Compound, Space group, System, Functional, Remark, Magnetization M [μB/atom], experiment
Mn2PtPd5, P4/mmm, on the lattice of Mn2PtNi5, DFT-LDA, -, 0.95, -
chromium(III) bromide (CrBr3), -, "free-standing 2D crystal, +1.5% in-plane biaxial strain", optB86b-vdW, -, 0.75, -
Mn5CuSe6, R-3, -, rSCAN, not the ground state, 1.98, -
orthorhombic Rh-Co compound RhCo3, "Cmmm, orthorhombic", (010)-plane biaxial strain: +1.6%, revPBE, -, 1.48, -
cubic Hf-Co compound HfCo2, "Fd-3m, cubic", constrained to the TiCo2 lattice, r²SCAN, -, 0.49, -
hexagonal Pd3Co3GeSi2, "P-6, hexagonal", -, RPBE, -, 0.24, -
tetragonal Ni-Pd-Zn compound NiPd2Zn, "P4/mmm, tetragonal", -, r²SCAN, doubtful, 0.19, -
trigonal titanium rhenium molybdenum sulfide Ti2ReMoS8, "P3m1, trigonal", -, PBE+D3(BJ), -, 0.03, -
cubic BaFeO3, "Pm-3m, cubic", -, GGA-PBEsol, -, 0.70, "saturation moment per atom = 0.7 μB (cubic perovskite, powder, in a saturating field, magnetisation)"
rhombohedral tantalum iron sulfide Ta3Fe3S8, "R-3m, rhombohedral", constrained to the Ru3Fe3S8 lattice, GGA-PBE, doubtful, 0.21, -
monoclinic magnesium manganese oxide Mg3MnO4, "C2/m, monoclinic", -, GGA-PBEsol, -, 0.00, -
hexagonal trinickel aluminide (Ni3Al), "P-6m2, hexagonal", -, GGA-PBEsol, -, 0.08, Ni3Al (Pm-3m): net moment = 0.0563 μB/atom (at a low temperature)
tetragonal gadolinium oxyselenide (Gd2O2Se), "I4/mmm, tetragonal", constrained to the Gd2O2Te lattice, WC, -, 2.80, -
rhombohedral lead iron hafnium oxide PbFe2HfO6, "R32, rhombohedral", -, WC, not the ground state, 0.75, -
hexagonal rubidium manganese zinc fluoride Rb3Mn2ZnF9, "P6_3/mmc, hexagonal", -, r²SCAN, -, 0.00, -
tetragonal barium ruthenium niobium oxide Ba2RuNbO6, "P4/mmm, tetragonal", (001)-plane biaxial strain: +3%, r²SCAN, -, 0.13, -
orthorhombic chromium aluminum nitride CrAl2N3, "Pmmn, orthorhombic", -, WC, not the ground state, 0.41, -
FeNbS4, P-6m2, -, vdW-DF2, -, 0.26, -
monoclinic rubidium iron nickel oxide Rb6FeNiO5, "Cm, monoclinic", -, PBE+U, -, 0.15, -
tetragonal chromium disulfide (CrS2), "I-42d, tetragonal", -, rev-vdW-DF2, -, 0.66, -
hexagonal Ti-Nb-Co compound TiNbCo6, "P-6m2, hexagonal", strained +1.5% in shear between [0001] and [1-100], GGA-PBEsol, -, 0.00, -
CoNi3, P63/mmc, -, DFT-LDA, -, 0.88, "Co0.25Ni0.75 (alloy, fcc, Fm-3m): saturation moment per atom = 0.876 μB (298 K)"
orthorhombic NaMnAsO4, "Pnma, orthorhombic", -, r²SCAN, not the ground state, 0.71, -
cubic perovskite calcium ferrate(IV), "Pm-3m, cubic", -, MS2, "doubtful: the k-mesh, or the interpolation on it, may be too coarse", 0.69, -